Task: estimate the DFT (PBE) result for a 2D form of 1T-platinum diselenide [P-3m1] (2 monolayers).
Answer: E_vac − E_CBM 4.60 eV

Q: What does DFT (PBE) give for the (10-10) surface of rhombohedral Al1 In1 Se3 [R32] (film thickness 5.9 Å)?
A: The E_vac − E_CBM is 4.41 eV.

Experimentally, HfO2 (phase not stated) has an electron affinity of 2.5 eV.
Task: estimate the DFT (PBE) result for the (001) surface of baddeleyite-type hafnium oxide (film thickness 10.5 Å).
Answer: E_vac − E_CBM 2.82 eV

Q: What does rVV10 give for the (11-20) surface of trigonal Al1 B1 N2 [P3m1] (film thickness 8.6 Å)?
A: The E_vac − E_CBM is 2.77 eV.

Q: What does MS2 give for the (001) surface of monoclinic zinc tungstate [P2/c] (film thickness 12.3 Å)?
A: The E_vac − E_CBM is 4.98 eV.

Q: What does revPBE give for a sheet of CdZnCl4?
A: The E_vac − E_CBM is 3.65 eV.

Q: What does DFT (PBE) give for the (11-20) surface of Cs2PdC2 [P-3m1] (5.7 Å film)?
A: The E_vac − E_CBM is 0.70 eV.

Experiment gives InSe (layered, R3m) an electron affinity of 4.45 eV (few layers).
Task: estimate the HSE06@PBE result for a 2D form of beta-indium monoselenide (1-layer-thick film).
Answer: E_vac − E_CBM 4.09 eV

Q: What does r2SCAN+rVV10 give for a sheet of Sn3SSe5 [Cm] (4 layers) (remark: doubtful)?
A: The E_vac − E_CBM is 5.22 eV.

Task: estimate the hybrid DFT (HSE06) result for the (111) surface of diamond cubic silicon (d_slab = 12.6 Å, hydrogen termination).
Answer: E_vac − E_CBM 3.53 eV

Task: estimate the DFT (LDA) result for a thin (100)-oriented layer of titanium dioxide (≈14-Å-thick layer).
Answer: E_vac − E_CBM 5.71 eV

Q: What does hybrid DFT (HSE06) give for a 2D form of Bi2 In1 Sb1 Te6 (remark: doubtful)?
A: The E_vac − E_CBM is 4.81 eV.

Experiment gives the (110) surface of GaAs (F-43m) an electron affinity of 4.07 eV (single crystal, (110) face, photoelectric threshold minus gap).
Task: estimate the revTPSS result for the (110) surface of cubic gallium arsenide (film thickness 6.0 Å).
Answer: E_vac − E_CBM 4.83 eV

Task: estimate the DFT (PBEsol) result for the (100) surface of LaCuOTe [P4/nmm] (4.1 Å film).
Answer: E_vac − E_CBM 2.79 eV

Task: estimate the LAK result for the (010) surface of monoclinic Mg1 O3 Sn2 [P2_1/m] (film thickness 6.0 Å).
Answer: E_vac − E_CBM 2.98 eV

Task: estimate the HSE03 result for the (110) surface of thortveitite-type magnesium pyroarsenate (film thickness 15.5 Å).
Answer: E_vac − E_CBM 3.92 eV

Experimentally, Ga2O3 (C2/m) has an electron affinity of 4 eV.
Task: estimate the DFT (LDA) result for the (001) surface of β-Ga2O3 [C2/m] (11.2 Å film).
Answer: E_vac − E_CBM 5.79 eV

Q: What does DFT (r2SCAN) give for the (100) surface of tetragonal hafnium silicon selenide [P4/nmm] (film thickness 3.6 Å)?
A: The E_vac − E_CBM is 4.80 eV.

Q: What does r2SCAN+rVV10 give for a 2D form of monoclinic Re1 S4 Ta1 [Pm] (2 monolayers) (remark: doubtful)?
A: The E_vac − E_CBM is 4.57 eV.

Q: What does HSE06@PBE give for the (010) surface of GaAl2P3 [Cc] (5.8 Å film)?
A: The E_vac − E_CBM is 4.92 eV.

As measured, CdSiAs2 (chalcopyrite, I-42d) has an electron affinity of 3.85 eV.
Q: What does DFT (r2SCAN) give for the (110) surface of chalcopyrite cadmium silicon arsenide (film thickness 6.3 Å)?
A: The E_vac − E_CBM is 4.68 eV.

Task: estimate the PBE+U result for the (100) surface of monoclinic ordered Zr0.5Ti0.5O2 [P2_1] (film thickness 9.9 Å).
Answer: E_vac − E_CBM 4.53 eV

Q: What does DFT (r2SCAN) give for the (100) surface of orthorhombic Ba2 O3 Pd1 [Immm] (film thickness 7.7 Å)?
A: The E_vac − E_CBM is 1.79 eV.

In experiments on MgO (Fm-3m), the electron affinity is 1.2 eV.
Q: What does DFT (PBE) give for the (001) surface of cubic magnesium oxide [Fm-3m] (film thickness 16.8 Å)?
A: The E_vac − E_CBM is 1.49 eV.